Calculated properties

Q: What does DFT (r2SCAN) give for a (11-20) thin film of tantalum nitride (roughly 7 Å in thickness, outermost Ta sites occupied by Mo)?
A: The net magnetic moment μ is 0.19 Bohr magnetons per atom.

Task: estimate the hybrid DFT (HSE06) result for FeLa2O6Sc (R-3) (remark: not the ground state).
Answer: net magnetic moment μ 0.30 Bohr magnetons per atom

Q: What does DFT (r2SCAN) give for Mn6MgInC2 (Fm-3m)?
A: The net magnetic moment μ is 2.01 Bohr magnetons per atom.

Q: What does AM05 give for MnCoPdNi (Pmm2)?
A: The net magnetic moment μ is 1.53 Bohr magnetons per atom.

Q: What does PBE+D2 give for a 2D sheet of nickel gallium sulfide (P-3m1) (number of layers: 1) (remark: not the ground state)?
A: The net magnetic moment μ is 0.05 Bohr magnetons per atom.

In the lab, FeNi (alloy, Fm-3m) shows a saturation moment per atom of 1.64 μB (magnetic induction).
Q: What does DFT-PBEsol give for tetrataenite (FeNi)?
A: The net magnetic moment μ is 1.61 Bohr magnetons per atom.

Task: estimate the WC result for a (001) film of Cr (about 10 Å thick, with Mn for the outermost Cr) (remark: doubtful).
Answer: net magnetic moment μ 0.76 Bohr magnetons per atom

Task: estimate the DFT (r2SCAN) result for Al3O6Ti (R3).
Answer: net magnetic moment μ 0.10 Bohr magnetons per atom

Task: estimate the DFT (r2SCAN) result for cobalt aluminide (C2/m).
Answer: net magnetic moment μ 0.39 Bohr magnetons per atom

Q: What does vdW-DF-cx give for the (001) surface of Pd3Ni (C2/c) (4.4 Å film)?
A: The net magnetic moment μ is 0.43 Bohr magnetons per atom.

Task: estimate the DFT-PBEsol result for NbO4V (Cmmm).
Answer: net magnetic moment μ 0.30 Bohr magnetons per atom

Task: estimate the DFT-PBEsol result for CoFe(110) (Pm-3m) (11.9 Å slab).
Answer: net magnetic moment μ 2.21 Bohr magnetons per atom

Task: estimate the DFT (LDA) result for the (10-10) surface of hexagonal FeTe (P63/mmc) (7.1 Å film).
Answer: net magnetic moment μ 1.10 Bohr magnetons per atom

Q: What does DFT-PBEsol give for the (110) surface of L10 NiPt (P4/mmm) (9.5 Å film)?
A: The net magnetic moment μ is 0.52 Bohr magnetons per atom.

Q: What does DFT (r2SCAN) give for a (0001) thin film of Mn3Sn (thickness: approx. 8 Å)?
A: The net magnetic moment μ is 2.39 Bohr magnetons per atom.

Task: estimate the WC result for HfO8Ti2V (Cm).
Answer: net magnetic moment μ 0.08 Bohr magnetons per atom